Calculated properties

LAK gives rhombohedral C3Si3Sn2Ti2 (space group R3m, rhombohedral) (remark: doubtful: it includes the strain energy of another functional's geometry) a formation energy of 0.50 eV per atom.
HSE06@PBE gives a sheet of TlGaS2 (-1% biaxial strain in its plane) a calculated band gap of 2.13 eV.
rigid-ion Morse (force field) predicts that cubic BaO3Zr (optimized at 8 GPa from an initial R3m cell) has an enthalpy relative to the Pm-3m structure of 0.00 meV/atom.
SevenNet-l3i5 (machine-learned potential) gives cubic BaLaLiO6Te (space group F-43m, cubic) a volume of 13.2 Å³ per atom.
PET-MAD-S 1.6 (machine-learned potential) predicts that rhombohedral CdGeMgO6Sn (space group R3, rhombohedral) (uniaxial [1-100] strain of +2%) has an energy relative to the unstrained cell of 3.387 meV/atom and a uniaxial stress, positive in tension of 5.010 GPa.
DFT-PBEsol predicts that monoclinic Ca2O5Te (space group C2/c, monoclinic) (at the lattice parameters of Pb2TeO5) (remark: doubtful) has a hole mass (harmonic mean over directions) of 3.876 m_e.
DFT-HSE06 gives LiVS2 (space group C2/m) a largest spin moment on one atom of 1.655 μB.
DFT-r2SCAN gives alpha-Hf (under biaxial strain of +1.5% in the (10-10) plane) a volume of 22.6 Å³ per atom. Measurements on unstrained Hf (P63/mmc) find a volume of 22.35 Å³/atom (diffraction).
PET-OMat-S (machine-learned potential) predicts that tetragonal Co4Fe5V (space group P4/mmm, tetragonal) has an elastic constant C44 of 105.0 GPa.
DFT (LDA) gives Pd2Cu2InGa (space group P-6m2) (on the lattice of Ni2Cu2InGa) a density of states at the Fermi level of 0.318 states/eV per atom.
DFT-PBEsol gives CuCoS2 (space group R-3m) a formation energy of -0.36 eV per atom.
PBE+D3 predicts that orthorhombic Al2As3In4N3 (space group Pmm2, orthorhombic) has a volume of 19.6 Å³ per atom.
HSE06@PBE gives monoclinic MgO2Zn (space group Cm, monoclinic) a calculated smallest direct gap of 3.586 eV. Measurements on MgO2Zn (alloy, P63mc) find a band gap of 4.5 eV (film).
LDA (VWN) gives NaCl-type CdSe (uniaxial [111] strain of +3.6%, laterally clamped) (remark: doubtful) a density of states within about 0.2 eV of the Fermi level of 0.250 states/eV per atom.
rev-vdW-DF2 predicts that Fe3SSe2 (space group P4/nmm) (-1.6% biaxial strain in the (001) plane) has a net magnetic moment of 0.00 μB per atom.
DFT-r2SCAN predicts that monoclinic Al2As5B3 (space group C2, monoclinic) has a hole mass (harmonic mean over directions) of 0.238 m_e.
SevenNet-l3i5 (machine-learned potential) gives Sc2Ga2YN5 (space group I-4m2) a bulk modulus of 148 GPa.
DFT-PBEsol predicts that rhombohedral In2LaO6Sb (space group R32, rhombohedral) has a density of 7.092 g/cm³, a mean distance to the nearest neighbour of 2.168 Å, a lattice constant a of 5.830 Å, a lattice constant c of 13.99 Å and a mean distance from the Sb site to its 3 nearest neighbours of 2.209 Å.
PET-OMat-S (machine-learned potential) predicts that orthorhombic Ga2In2P3Sb (space group Amm2, orthorhombic) (remark: without LO-TO splitting) has a highest zone-center phonon frequency of 313 cm⁻¹.
DFT (LDA) predicts that tetragonal Cd3Cu3P4 (space group P-42m, tetragonal) (pressurized to 8 GPa) has a volume of 16.9 Å³ per atom.
DFT-PBEsol gives Hf3Ti2Ga3 (space group P63/mcm) (-1.6% biaxial strain in the (0001) plane) a net magnetic moment of 0.09 μB per atom.
DFT-r2SCAN gives a free-standing 2D crystal of InSbSeTe2 a mean distance to the nearest neighbour of 2.934 Å, a height between the outermost atoms of 6.786 Å, a lattice constant a of 4.208 Å and a mean distance from the In site to its 6 nearest neighbours of 2.931 Å.
SevenNet-0 (machine-learned potential) gives orthorhombic Si2TiW (space group Pmc21, orthorhombic) a bulk modulus of 197 GPa.
DFT-PBEsol gives a sheet of GaGe2SbS5 (remark: doubtful) a mean electron effective mass of 0.92 electron masses.
MACE-MPA-0 (machine-learned potential) gives Sn4S3Se (space group Cmmm) (+1.5% biaxial strain in the (001) plane) an energy relative to the unstrained cell of 2.872 meV/atom and a mean in-plane stress, positive in tension of 1.185 GPa.
MS2 gives monoclinic GaInSb2 (space group Cm, monoclinic) (remark: doubtful: the gap is so narrow that the bands may be crossed or inverted) a calculated smallest direct gap of 0.019 eV. When Ga0.5In0.5Sb (alloy, F-43m) is measured, the band gap is 0.43 eV.
rigid-ion Morse (force field) predicts that tetragonal Ba2O6SnZr (space group I4/m, tetragonal) has a volume of 14.4 Å³ per atom.
DFT (LDA) gives wurtzite MgSe (space group P63mc, hexagonal) a calculated band gap of 2.29 eV. In the lab, MgSe (zincblende, F-43m) shows a band gap of 4.0 eV.
PET-MAD-S 1.6 (machine-learned potential) gives trigonal AlGeHSr (space group P3m1, trigonal) (remark: without LO-TO splitting) a highest zone-center phonon frequency of 1277 cm⁻¹. Experimentally, it has a highest zone-centre phonon of 1250 cm⁻¹ (powder, infrared and inelastic neutron scattering).
revPBE predicts that hcp Ir has a density of states within about 0.2 eV of the Fermi level of 1.241 states/eV per atom and a mean Fermi velocity of 5.104 10⁵ m/s.
DFT-PBE gives orthorhombic Co3PdSi8 (space group Cmmm, orthorhombic) (remark: doubtful: it includes the strain energy of another functional's geometry) a formation energy of -0.39 eV per atom.
DFT-PBEsol gives K3W4O12 (space group Im-3m) (-2% uniaxial strain along [001]) a density of 7.499 g/cm³, a mean distance to the nearest neighbour of 2.051 Å, a shortest distance from O to its first shell of neighbours of 1.904 Å, a longest distance from O to its first shell of neighbours of 1.948 Å and a mean transverse strain of 0.268 %.